| formula | symmetry | system | functional | remark | top optical phonon [cm-1] | measured |
|---|---|---|---|---|---|---|
| orthorhombic NbNiSi2 | Pmmm | - | MACE-MPA-0 (machine-learned potential) | doubtful: it relaxed to a cell whose proportions differ from the given one's by over 8%; without LO-TO splitting | 328 | - |
| trigonal AlSn5Li6 | P3m1 | - | PET-MAD-S 1.6 (machine-learned potential) | without LO-TO splitting | 334 | - |
| Hg2PBr | - | atomically thin sheet | PET-OMAD-S (machine-learned potential) | without LO-TO splitting | 289 | - |
| B1 indium nitride | - | - | r2SCAN | without LO-TO splitting | 284 | InN (F-43m): highest zone-centre phonon 457 cm⁻¹ (film, Raman scattering) |
| orthorhombic YSbSe3 | Immm | - | MACE-MPA-0 (machine-learned potential) | doubtful: it relaxed to a cell whose proportions differ from the given one's by over 8%; without LO-TO splitting | 178 | - |
| Al2B3N3P2 | Cm | - | PET-OMat-S (machine-learned potential) | without LO-TO splitting | 955 | - |
| trigonal ordered Sc0.5In0.5N | P-3m1 | - | PET-OMAD-S (machine-learned potential) | without LO-TO splitting | 630 | - |
| tetragonal TiSiC2 | P-4m2 | - | SevenNet-0 (machine-learned potential) | without LO-TO splitting | 675 | - |
| trigonal ordered Hf0.5Zr0.5Se2 | P-3m1 | - | PET-OMat-S+D3(BJ) (machine-learned potential) | without LO-TO splitting | 266 | - |
| BaSnTi2O6 | P4/mmm | - | MACE-MPA-0 (machine-learned potential) | without LO-TO splitting | 648 | - |
| 2H-WSe2 | P63/mmc | -2.4% biaxial strain in the (0001) plane | optB88-vdW | without LO-TO splitting | 302 | unstrained WSe2 (P63/mmc): highest zone-centre phonon 310 cm⁻¹ (resonant Raman scattering) |
| trigonal ordered Mg0.5Zn0.5Se | P3m1 | biaxial ε_∥ = +0.8%, (0001) plane | PBEsol | without LO-TO splitting | 289 | - |
| wurtzite aluminum phosphide | P6_3mc | under +2.25% shear between [11-20] and [0001] | PBEsol | without LO-TO splitting | 433 | - |
| trigonal SnSi2C3 | P3m1 | (0001) plane strained biaxially by -3%, remaining dimensions unchanged | PET-OMAD-S (machine-learned potential) | without LO-TO splitting | 931 | - |
| hexagonal CdAuPr | P6_3/mmc | - | PET-OMat-S (machine-learned potential) | without LO-TO splitting | 140 | - |
| 4H-Ge | P63/mmc | -2% biaxial strain in the (0001) plane | PBEsol | without LO-TO splitting | 300 | unstrained Ge (diamond cubic, Fd-3m): highest zone-centre phonon 300.5 cm⁻¹ (300 K, micro-Raman spectroscopy) |